According to HSE06@PBE, Ge8SSe7 (space group Pm) has a calculated lowest direct band-gap energy E_dir of 1.230 eV. At the DFT-LDA level, Y1 Zn1 (space group Pm-3m) (fixed LaZn cell) shows a near-Fermi-level density of states (DOS, window half-width ≈ 0.2 eV) of 1.158 states/eV per atom and an average band velocity magnitude at EF of 3.047 10⁵ m/s. At the r2SCAN meta-GGA level, Co3 Pd1 (space group P-6m2) (remark: doubtful: it includes the strain energy of another functional's geometry) shows an enthalpy of formation of 0.06 eV/atom. At the DFT-LDA level, NbSbCl (space group R3m) shows a near-Fermi-level density of states (DOS, window half-width ≈ 0.2 eV) of 0.516 states/eV per atom and an average band velocity magnitude at EF of 4.285 10⁵ m/s. At the DFT (PBEsol) level, ordered Sn0.5Si0.5C (space group P3m1) shows an average volume per atom of 13.1 Å³ per atom. According to DFT (PBE), a freestanding sheet of Se2 Ta1 (under an in-plane biaxial strain of -1%) has a near-Fermi-level density of states (DOS, window half-width ≈ 0.2 eV) of 0.833 states/eV per atom, a ΔE vs. the undeformed cell of 2.861 meV/atom and an average in-plane stress σ2D (+ tensile, − compressive) of -1.353 N/m. According to PW91, Mn2AlB2 MAB phase (space group Cmmm) has a magnetization M of 0.11 Bohr magnetons per atom. According to DFT (PBE), ordered Ba0.5Ca0.5O (space group P-6m2) (remark: without LO-TO splitting) has an ω_max(Γ) of 456 cm^-1. According to DFT (PBEsol), InGaAlSb3 (space group P3m1) (+2% uniaxial strain along [1-100]) has an average volume per atom of 31.0 Å³ per atom. At the DFT (PBEsol) level, F3 In1 (space group Pm-3m) (remark: doubtful) shows a mh* (harmonic average over directions) of 3.007 m_0. According to MACE-MPA-0 (machine-learned potential), rock-salt PbTe (biaxially strained by -1% in the (110) plane) has an average volume per atom of 34.9 Å³ per atom. As measured, unstrained PbTe (Fm-3m) has a volume of 33.61 Å³/atom (298 K, diffraction). According to PET-OMAD-S (machine-learned potential), Cd1 Hg1 S1 Te1 (space group P3m1) (ε_[11-20] = +0.75%, uniaxial) has a ΔE vs. the undeformed cell of 0.166 meV/atom and a uniaxial stress (tension positive) of 0.263 GPa. At the PBE+U level, Ag3 Fe1 Ni4 O8 (space group C2/m) shows an average volume per atom of 10.9 Å³ per atom. According to GFN1-xTB (tight binding), ordered ZrS1.5Se0.5 (space group P-3m1) (remark: doubtful: it relaxed to a cell whose proportions differ from the given one's by over 8%) has a bulk modulus B of 52 GPa. According to r2SCAN meta-GGA, Bi1 Cl6 Cs2 In1 (space group P4/mmm) (remark: doubtful) has a near-Fermi-level density of states (DOS, window half-width ≈ 0.2 eV) of 0.165 states/eV per atom. At the HSE06@PBE level, a freestanding sheet of Bi1 Sb1 Te3 (remark: doubtful) shows an EA of 4.11 eV. According to DFT-LDA, Hf2 O8 Si1 Zr1 (space group Amm2) has a calculated electronic band gap of 3.40 eV. At the DFT (PBEsol) level, S4 Sn1 Zr1 (space group Cmmm) shows a near-Fermi-level density of states (DOS, window half-width ≈ 0.2 eV) of 0.087 states/eV per atom. At the r2SCAN meta-GGA level, a sheet of Ga2SeS (remark: doubtful) shows an ionization potential of 6.37 eV. At the DFT (PBEsol) level, Hf1 O8 Si2 Sn1 (space group I-4m2) (biaxially strained by -1.5% in the (001) plane) (remark: doubtful) shows a ΔE vs. the undeformed cell of 6.190 meV/atom. At the PET-MAD-S 1.6 (machine-learned potential) level, ordered SnS0.5Se0.5 (space group R-3m) shows an elastic stiffness constant C44 of 40.28 GPa, a Poisson's ratio from the Hill-averaged bulk and shear moduli of 0.281, an isotropic aggregate VP of 3.982 km s⁻¹, a polycrystalline shear wave velocity of 2.197 km s⁻¹ and a θD from the mean sound velocity of 246.0 K. According to MACE-MPA-0 (machine-learned potential), ordered FeSn0.5Si0.5 (space group P-6m2) has an elastic stiffness constant C44 of 48.04 GPa. According to r2SCAN meta-GGA, Li4 Mn3 Nb3 O16 Te2 (space group Cm) (ε_[010] = -2.4%, uniaxial) (remark: not the ground state) has a maximum first-shell bond length around manganese of 2.252 Å and a mean strain normal to the load axis of 0.678 %. At the RPBE+D3 level, tetragonal BiOI (space group P4/nmm) shows a calculated lowest direct band-gap energy E_dir of 1.785 eV. In experiments on it, the smallest direct gap is 1.94 eV (298 K, optical absorption). According to MACE-MPA-0 (machine-learned potential), Co2 Cu1 Ge2 (space group Pmma) (biaxially strained by +0.8% in the (100) plane) has an average volume per atom of 13.0 Å³ per atom. According to SevenNet-l3i5+D3(BJ) (machine-learned potential), alpha-NaVO2 (remark: not the ground state) has an average volume per atom of 10.7 Å³ per atom. At the DFT (PBEsol) level, ordered Ga0.5Al0.5N (space group P3m1) (remark: without LO-TO splitting) shows an ω_max(Γ) of 700 cm^-1. According to DFT (PBE), Ru2Rh (space group Cmcm) (-3% biaxial strain in the (100) plane, other dimensions held) has a near-Fermi-level density of states (DOS, window half-width ≈ 0.2 eV) of 0.755 states/eV per atom. According to WC, Mg1 S2 Se1 Zn2 (space group P3m1) (biaxially strained by +1.5% in the (0001) plane) has a calculated lowest direct band-gap energy E_dir of 1.429 eV. At the PET-OMAD-S (machine-learned potential) level, MgZn4O5 (space group C2/m) (+2.25% uniaxial strain along [001]) shows an average volume per atom of 9.8 Å³ per atom. At the DFT (PBEsol) level, fcc Li shows a near-Fermi-level density of states (DOS, window half-width ≈ 0.2 eV) of 0.497 states/eV per atom, an average band velocity magnitude at EF of 7.951 10⁵ m/s, an intraband plasma frequency ωp (isotropic average) of 6.648 eV, a bulk resistivity × MFP, directional mean of 9.369 10⁻¹⁶ Ω m² and a structural energy difference ΔE relative to the bcc phase of -6.25 meV/atom. Experimentally, Li (Im-3m) has a plasma energy of 6.4 eV (Drude fit to optical data). According to PET-OMAD-S (machine-learned potential), ordered TiSi0.625Ge0.375 (space group P2/m) (+3% [001] uniaxial strain, lateral dimensions fixed) (remark: doubtful) has a ΔE vs. the undeformed cell of 9.677 meV/atom and a uniaxial stress (tension positive) of 7.114 GPa.